RPBE gives GaThSi (space group I4₁md, No. 109) (compare: mixture) a RPBE equilibrium volume of 21.96 Å3/atom and a formation energy computed using the RPBE functional of -0.570 eV atom⁻¹.
RPBE predicts that ordered ThTe₀.₅S₀.₅ (space group P6₃/mmc, No. 194) (compare: mixture) has a RPBE equilibrium volume of 28.04 Å3/atom and a formation energy computed using the RPBE functional of -1.375 eV atom⁻¹.
RPBE gives WBaRa₂O₆ (space group Fm3̄m, No. 225) (compare: elements) a RPBE equilibrium volume of 18.63 Å3/atom and a formation energy computed using the RPBE functional of -2.409 eV atom⁻¹.
RPBE predicts that Ti5B8N (space group R-3m) (compare: mixture) has a RPBE equilibrium volume of 8.89 Å3/atom and a formation energy computed using the RPBE functional of -1.077 eV atom⁻¹.
When GaFe3 (Pm-3m) is measured, the volume is 12.45 Å³/atom (diffraction). RPBE gives D03 GaFe₃ (compare: structure) a RPBE equilibrium volume of 12.41 Å3/atom, a formation energy computed using the RPBE functional of -0.077 eV atom⁻¹ and a RPBE max. site moment of 2.47 Bohr magnetons.
RPBE gives IrCoFe₂ScY (space group Cm, No. 8) (compare: mixture) a RPBE equilibrium volume of 16.25 Å3/atom, a formation energy computed using the RPBE functional of -0.407 eV atom⁻¹ and a RPBE max. site moment of 2.45 Bohr magnetons.
RPBE gives TiCaSrO₄ (space group P4/nmm, No. 129) (compare: mixture) a RPBE equilibrium volume of 13.68 Å3/atom and a formation energy computed using the RPBE functional of -2.862 eV atom⁻¹.
RPBE gives InMnHf₂ (space group P4/mmm, No. 123) (compare: mixture) a RPBE equilibrium volume of 19.50 Å3/atom, a formation energy computed using the RPBE functional of -0.147 eV atom⁻¹ and a RPBE max. site moment of 0.00 Bohr magnetons.